Within TPSS, wurtzite AlN is found to have a theoretical direct band gap of 4.281 eV. In experiments on it, the band gap is 6.0 eV (wurtzite, 300 K).
Within GW (G₀W₀@PBE), BeSe (P42/mnm) is found to have a theoretical direct band gap of 4.603 eV. As measured, BeSe (zincblende, F-43m) has a smallest direct gap of 5.5 eV (direct gap at zone centre).
TiO2(B) was studied in PBE, where its theoretical direct band gap equals 2.936 eV. Measurements on TiO2 (anatase, I41/amd) find a smallest direct gap of 3.98 eV (experiment quoted from earlier work).
Within HSE06@PBE, K3Sb2Cl9 (P321, #150) is found to have a theoretical direct band gap of 3.393 eV.
rock-salt ZnO (Fm-3m, #225) was studied in GW (G₀W₀@PBE), where its theoretical direct band gap equals 3.201 eV. In experiments on ZnO (wurtzite, P63mc), the band gap is 3.2 eV.
the lanthanum lutetium scandium oxide LaLuSc2O6 (P-3m1, #164) was studied in LDA, where its theoretical direct band gap equals 3.000 eV.
ScInN2 (R-3m) was studied in PBEsol0, where its theoretical direct band gap equals 4.101 eV.
Within PBEsol, Li2TaVO6 (R-3) is found to have a theoretical direct band gap of 1.516 eV.